TeCrO6 (space group Pm)
functional: PBE+D3(BJ)
remark: doubtful
calculated E_g: 0.8 eV

GaN, (0001) biaxial strain, ε_∥ = +2%, ε_⊥ = 0
functional: GW (G0W0 from PBEsol)
calculated E_g: 2.8 eV
measured: unstrained GaN (P63mc): band gap = 3.4 eV (bulk)

In4Se3S (space group P3m1), (0001) in-plane biaxial strain of +1%
functional: HSE06
calculated E_g: 1.0 eV

Pd2GeSi (space group Pmc21), strained +2.25% in shear between [001] and [010]
functional: r²SCAN
calculated E_g: 0.0 eV

GaScO3 (space group C2/m), (010) in-plane biaxial strain of -1.2%
functional: PBE
calculated E_g: 3.3 eV

monoclinic TaRbO3 (space group C2/m)
functional: HSE06@PBE
calculated E_g: 5.4 eV

Ag2Li7N3 (space group R-3m), strained +5.4% in shear between [1-100] and [0001]
functional: mBJ
calculated E_g: 1.8 eV

TiZrBa2O6 (space group Fm-3m), -3.6% strain along the [001] axis, no transverse cell relaxation
functional: PBEsol
calculated E_g: 2.3 eV
measured: unstrained TiZrBa2O6 (alloy, Pm-3m): band gap = 3.3 eV (diffuse reflectance)

WTa4CN4 (space group P3m1)
functional: PBEsol
calculated E_g: 0.0 eV

rutile TiO2 (space group P42/mnm), uniaxial strain ε = +3% along [001]
functional: HSE06
calculated E_g: 3.3 eV
measured: unstrained TiO2 (rutile, P42/mnm): band gap = 3.0 eV

SnTiBa2O6 (space group P4/mmm), +2.4% strain along the [001] axis, no transverse cell relaxation
functional: SCAN
calculated E_g: 2.7 eV

ZnPbSSe (space group P3m1), at the lattice parameters of PbCdSSe
functional: PBEsol
calculated E_g: 0.9 eV

cubic perovskite HgCsF3 (space group Pm-3m)
functional: HSE06+D3(BJ)
calculated E_g: 2.4 eV

La2NP (space group R-3m), (0001) in-plane biaxial strain of -4.5%
functional: PBE
calculated E_g: 0.0 eV

NiCO3 (space group R-3c)
functional: r²SCAN
calculated E_g: 3.0 eV

Cd2RbCsF6 (space group Fm-3m), uniaxial strain ε = +1% along [111]
functional: HSE06@PBE
calculated E_g: 5.1 eV

Mn2PBr (space group Cm), +2% strain along the [100] axis, no transverse cell relaxation
functional: PBE
calculated E_g: 0.0 eV

Ba3AsPO8 (space group R3m), +4.5% strain along the [0001] axis, no transverse cell relaxation
functional: r²SCAN
calculated E_g: 5.0 eV

ZnTe (space group P6422), (0001) in-plane biaxial strain of +0.75%
functional: r²SCAN
calculated E_g: 0.9 eV
measured: unstrained ZnTe (F-43m): band gap = 2.3 eV (300 K)

KSrVO4 (space group Pnma), -3% biaxial strain in the (100) plane
functional: PBE
calculated E_g: 3.8 eV

GeSnO4 (space group Cmmm)
functional: HSE06
calculated E_g: 2.5 eV

NaLiSbNbS6 (space group R3), +4.5% strain along the [0001] axis, no transverse cell relaxation
functional: HSE06@PBE
calculated E_g: 1.3 eV

wurtzite CdTe (space group P63mc), started as wurtzite
functional: HSE06
calculated E_g: 1.4 eV
measured: CdTe (P63mc): band gap = 1.47 eV (film, UV-Vis absorption)

SiGe3O8 (space group Immm)
functional: HSE06@PBE
calculated E_g: 4.2 eV